| compound | space group | system | functional | result | experiment |
|---|---|---|---|---|---|
| VPd3 | P63/mmc | - | DFT (PBEsol) | D(E) averaged from about 0.2 eV below to about 0.2 eV above EF 0.897 states/eV per atom; maximum site-projected spin moment 1.073 Bohr magnetons | - |
| Ta5W3 | P4/mmm, no. 123 | -2.4% uniaxial deformation along [001] | DFT (PBEsol) | mean atomic volume 16.7 A^3/atom | - |
| In2SSe2 | Cc, no. 9 | - | PET-OMat-S (machine-learned potential) | bulk modulus K 18 GPa | - |
| Ca3Cu2Hg2P4 | P-3m1, no. 164 | - | PET-OMAD-S (machine-learned potential) | stiffness matrix element C44 14.21 GPa; Voigt-Reuss-Hill Poisson ratio ν_VRH 0.308; longitudinal acoustic velocity (polycrystalline average) 4.177 km s⁻¹; speed of sound (shear waves, polycrystal) 2.199 km s⁻¹; ΘD (elastic) 271.5 K | - |
| Cs2MoI3Br3 | P-3m1 | +1% biaxial strain in the (0001) plane | DFT (PBEsol) | D(E) averaged from about 0.4 eV below to about 0.4 eV above EF 0.424 states/eV per atom; spin polarization P close to the Fermi level 91.03 %; maximum site-projected spin moment 1.651 Bohr magnetons; strain energy per atom 0.708 meV/atom; average of the two in-plane principal stresses (tension taken as positive) 0.315 GPa | - |
| BIn2N3 | P3m1, no. 156 | - | PET-OMat-S (machine-learned potential) | lowest zone-centre optic mode frequency (negative when imaginary) -249.7 cm^-1 | - |
| C4H7I2NS2 | Cc, no. 9 | at 2.5 GPa | r2SCAN+D3(BJ) | length of lattice vector a 15.37 angstrom; lattice constant b 5.713 angstrom; c 11.86 angstrom; mass per unit volume 3.102 g/cm3; average nearest-neighbor distance 1.395 angstrom; shortest I nearest-neighbour distance 2.616 angstrom | C4H7I2NS2 (Cc): a = 16.121, b = 5.95, c = 13.105 Å (293 K, X-ray diffraction, on the paper's own axes) |
| GaNiPtRh | F-43m, no. 216 | (110) biaxial strain, ε = +0.75% | hybrid DFT (HSE06) | D(E) averaged from about 0.2 eV below to about 0.2 eV above EF 0.373 states/eV per atom; spin polarization P close to the Fermi level -68.50 %; maximum site-projected spin moment 1.156 Bohr magnetons | - |